Simulation summary

compound  space group  measured  theory  mean atomic volume [Å³/atom]
Hf3Ti2Al3  P63/mcm  -  r²SCAN  18.7
NiAs-type scandium monotelluride  -  -  r²SCAN  25.7
copper nickel selenide (Cu₂Ni₃Se₈)  R3̄m  -  r2SCAN+rVV10  18.4
(NO₂)₈PaSb₇F₄₈  Immm  -  optB86b-vdW  14.0
barium molybdenum oxide (Ba₃Mo₂O₉)  R3̄c  -  HSE06  14.8
Ca₄Te₃S  P4/mmm  -  r2SCAN+rVV10  29.8
lutetium titanium vanadium oxide (LuTi₇V₁₆O₃₂)  I4̄2m  -  r2SCAN+U  11.2
yttrium magnesium chromium sulfide (Y₃Mg₂CrS₈)  R3̄m  -  r²SCAN  23.2
TbPt2Be2  P4/nmm  -  r²SCAN  15.1
Ba₁₆Sn₇GeO₃₂  C2/m  -  r2SCANh  16.1
Hf2ReOs  Fm-3m  -  r²SCAN  17.2
4Hb-tantalum disulfide  -  TaS2 (Fmm2): volume 35.06 Å³/atom (diffraction)  r²SCAN  20.3